Compound & Space group & Method & Volume [Å³ per atom] & experiment \\
\hline
rhombohedral Y$_{5}$C$_{3}$P & R3 & r2SCAN & 19 & - \\
Sc3ZrN & P3m1 & r2SCAN & 19 & - \\
monoclinic FeAl$_{2}$Ge & P2/m & r2SCAN & 15 & - \\
La3NiO4 & R-3m & r2SCAN & 17 & - \\
TaSiO4 & P1 & r2SCAN & 14 & - \\
hexagonal KCuS & P6$_{3}$/mmc & r2SCAN+rVV10 & 21 & - \\
BaZn2S3 & P42/mnm & r2SCAN & 22 & - \\
orthorhombic AgNiFeSnO$_{5}$ & Pmn2$_{1}$ & r2SCAN+U & 12 & - \\
orthorhombic Sn$_{2}$GeO$_{6}$ & Pbcn & r2SCAN+rVV10 & 11 & - \\
tetragonal CoPd$_{2}$Au$_{4}$Zn$_{5}$ & P4/mmm & r2SCAN & 15 & - \\
Bi2SbSe5 & C2/m & r2SCAN+rVV10 & 29 & - \\
monoclinic Ga$_{4}$O$_{3}$ & C2/c & r2SCAN & 15 & - \\
triclinic ScZr$_{3}$N$_{5}$ & P$\bar{1}$ & r2SCAN & 13 & - \\
orthorhombic Fe$_{2}$As & Amm2 & r2SCAN & 13 & Fe2As (P4/nmm): volume = 13.10 Å³/atom (diffraction) \\
MnP-type PdGe & Pnma & r2SCAN & 16 & volume = 15.75 Å³/atom (diffraction) \\
monoclinic LaYTiO$_{5}$ & P2$_{1}$/c & r2SCAN & 14 & - \\